r²SCAN+rVV10 predicts that Nb2CuSi2 (Immm, No. 71) has a mean atomic volume of 14.4 Å^3/atom.
r²SCAN predicts that enargite-type copper thiophosphate has a mass per unit volume of 4.24 g/cm3, a ΔE vs. competing phases of -64 meV atom⁻¹ and a cohesive energy of the solid of 3.73 eV atom⁻¹.
HSE gives Mg3BiSb (P3m1, No. 156) a calculated E_gap of 0.42 eV.
r²SCAN predicts that TiTaN (P3m1, No. 156) has a mass per unit volume of 10.52 g/cm3, a ΔE vs. competing phases of 42 meV atom⁻¹, a cohesive energy of the solid of 7.08 eV atom⁻¹ and a Fermi-level density of states of 0.26 per eV per atom.
As measured, V2WO6 (P42/mnm) has an ordered moment of 0.9 μB (for V, neutron powder diffraction). r²SCAN predicts that V2WO6 (P42/mnm) has a largest atom-resolved magnetic moment of 1.42 μB, a magnetic polarization J of 0.00 T and an energy gain of the FM state over the most stable alternative spin configuration of -25 meV per magnetic atom.
r²SCAN predicts that SrAuZn2Ge (I4mm) has a net magnetic moment μ of 0.00 Bohr magnetons per atom.
r²SCAN predicts that V8Co(101) surface (I4/mmm, No. 139) has a γ_surf of 2.74 J m-2.
r²SCAN gives LiTaO2 (P63/mmc) a ΔHf of -2.59 eV atom⁻¹.
r²SCAN predicts that Mn2Fe3Al3 (Cm) has a bulk modulus B0 of 118 GPa.
HSE gives HgCdSeS (R3m, No. 160) a calculated E_gap of 0.74 eV.
As measured, BaTi2O5 (monoclinic, C2) has a density of 5.2 g/cm³ (single crystal). r²SCAN+U gives barium dititanate (Pnma, No. 62) a mass per unit volume of 4.71 g/cm3 and a ΔE vs. competing phases of 5 meV atom⁻¹.
When PtAs2 (Pa-3) is measured, the volume is 17.71 Å³/atom (diffraction). HSE gives PtAs2 (C2/c) a mean atomic volume of 20.0 Å^3/atom.